DFT results

| formula | space group | case | method | remark | result | measured |
|---|---|---|---|---|---|---|
| TiSnSi2O8 | Immm | - | DFT (PBE) | - | calculated largest energy gap near the Fermi level 1.850 eV; calculated occupied-unoccupied gap 1.850 eV | - |
| In$_2$SSe | P$\bar{3}$m1 | free-standing 2D crystal, layer count 1 | HSE06@PBE | - | calculated E$_g$ (direct) 2.552 eV | - |
| O$_3$Tl$_4$ | P2$_1$/m | free-standing 2D crystal, 2 ML | rev-vdW-DF2 | - | effective mass of electrons 0.35 m_0 | - |
| Al3Ga3As4Sb2 | Cm | - | PET-OMat-S (machine-learned potential) | - | ΔE$_f$ -0.30 eV/atom | - |
| Heusler Cu$_2$InSc | - | (110)-oriented surface, t$_{film}$ = 6.7 Å | PET-MAD-S 1.6 (machine-learned potential) | - | surface energy 1.39 J m-2 | - |
| scheelite-type CaMoO4 | I41/a | N substituting for O, 12.5% N | DFT (PBE) | - | net spin magnetisation per cell 1 μB; maximum spin magnetic moment on a single atom 0.476 μB | - |
| low quartz (silicon(IV) oxide) | - | $\mathrm{H_{O}}$, sublattice concentration 1/18 | PBE+D3(BJ) | - | net spin magnetisation per cell 1 μB; maximum spin magnetic moment on a single atom 0.751 μB | - |
| WSeTe | P-3m1 | sheet, 2 layers | HSE06@PBE | - | electron affinity (EA) 3.02 eV | - |
| zinc-blende SiGe | F-43m | - | DFT (PBE) | - | polycrystalline shear modulus in the Voigt-Reuss-Hill approximation 56.68 GPa; VRH Young's modulus 136.1 GPa; Voigt-Reuss-Hill Poisson ratio ν$_{VRH}$ 0.201; longitudinal sound velocity v$_l$ (polycrystalline) 6.298 km/s; aggregate shear-wave velocity V$_S$ 3.853 km/s; Θ$_D$ (elastic) 452.7 K | - |
| HfO$_4$Zr | P2$_1$/m | (010)-oriented surface, t$_{film}$ = 5.2 Å | DFT (PBEsol) | - | calculated E$_g$ (direct) 3.082 eV | - |
| alpha-plumbous fluoride | Pnma | (010)-oriented surface, t$_{film}$ = 5.8 Å | DFT (PBE) | doubtful: it includes the strain energy of another functional's geometry | surface energy 0.44 J m-2 | - |
| Ge$_3$Si$_2$Sn | P3m1 | - | DFT (PBE) | doubtful | DOS near E$_F$ (about ±0.2 eV) 0.047 states/eV per atom | - |
| AgCrTe$_2$ | P$\bar{3}$m1 | (11$\bar{2}$0)-oriented surface, t$_{film}$ = 4.2 Å | DFT (PBEsol) | - | work function φ 4.76 eV | - |
| Ag$_3$H$_4$LiPt$_2$ | C2 | - | DFT-LDA | - | DOS near E$_F$ (about ±0.4 eV) 0.139 states/eV per atom | - |
| wurtzite indium monophosphide | P6$_3$mc | - | PET-MAD-S 1.6 (machine-learned potential) | - | V/N 25.7 Å³ per atom | InP (F-43m): volume 25.41 Å³/atom (diffraction) |
| TaW$_2$ | Fmmm | (001)-oriented surface, t$_{film}$ = 20.4 Å | optB86b-vdW | - | calculated band gap E$_g$ 0.00 eV | - |